Task: estimate the r²SCAN result for tetragonal Ba<sub>2</sub>MgGa<sub>7</sub> in #115.
Answer: ΔH<sub>f</sub> -0.5 eV per atom

Task: estimate the HSE06+D3(BJ) result for a free-standing 2D crystal of triclinic NbSe<sub>2</sub>IBr in #2 (1 monolayer) (remark: doubtful: it includes the strain energy of another functional's geometry).
Answer: ΔH<sub>f</sub> -0.8 eV per atom

Task: estimate the r²SCAN result for orthorhombic Zr<sub>3</sub>TiNi<sub>8</sub> in #71.
Answer: ΔH<sub>f</sub> -0.3 eV per atom

Task: estimate the WC result for monoclinic V<sub>5</sub>Pd in #12 (remark: doubtful: it includes the strain energy of another functional's geometry).
Answer: ΔH<sub>f</sub> -0.1 eV per atom

Q: What does rVV10 give for a free-standing 2D crystal of monoclinic WMoSSe<sub>3</sub> in #11 (1 monolayer)?
A: The ΔH<sub>f</sub> is -0.5 eV per atom.

Q: What does GGA-PBEsol give for monoclinic CoRuCu<sub>10</sub> in #8?
A: The ΔH<sub>f</sub> is 0.1 eV per atom.

Task: estimate the r²SCAN result for hexagonal RhZn<sub>2</sub>Ga in #194.
Answer: ΔH<sub>f</sub> -0.4 eV per atom

Q: What does rVV10 give for a sheet of ScSiSe3 in R-3 (1 layer)?
A: The ΔH<sub>f</sub> is -0.9 eV per atom.

Q: What does r2SCAN+SOC give for monoclinic Ag<sub>2</sub>CdSiSe<sub>2</sub>Te<sub>2</sub> in #5 (remark: doubtful: it includes the strain energy of another functional's geometry)?
A: The ΔH<sub>f</sub> is -0.3 eV per atom.

Task: estimate the r2SCAN+D3(BJ)-ATM result for trigonal Hf<sub>4</sub>CN<sub>3</sub> in #164.
Answer: ΔH<sub>f</sub> -1.7 eV per atom

Q: What does GGA-PBEsol give for orthorhombic TaMoRh<sub>8</sub> in #65?
A: The ΔH<sub>f</sub> is -0.1 eV per atom.

Q: What does r²SCAN give for rhombohedral CaTaN<sub>2</sub> in #166?
A: The ΔH<sub>f</sub> is -1.4 eV per atom.
Experimentally, CaTaN2 (R-3m) has a formation enthalpy of -643.7 kJ/mol (powder, high-temperature oxide melt drop solution calorimetry).

Q: What does GGA-PBEsol give for monoclinic Ba<sub>2</sub>Zr<sub>3</sub>O<sub>8</sub> in #12?
A: The ΔH<sub>f</sub> is -3.4 eV per atom.

Task: estimate the WC result for Ag2InGaTe4 in I-42m (remark: doubtful: it includes the strain energy of another functional's geometry).
Answer: ΔH<sub>f</sub> -0.2 eV per atom

Task: estimate the PET-OMAD-S (machine-learned potential) result for TaTiMoPt in I4/mmm.
Answer: ΔH<sub>f</sub> -0.5 eV per atom

Task: estimate the GGA-PBEsol result for trigonal La<sub>2</sub>Ir<sub>6</sub>Zn in #164.
Answer: ΔH<sub>f</sub> -0.2 eV per atom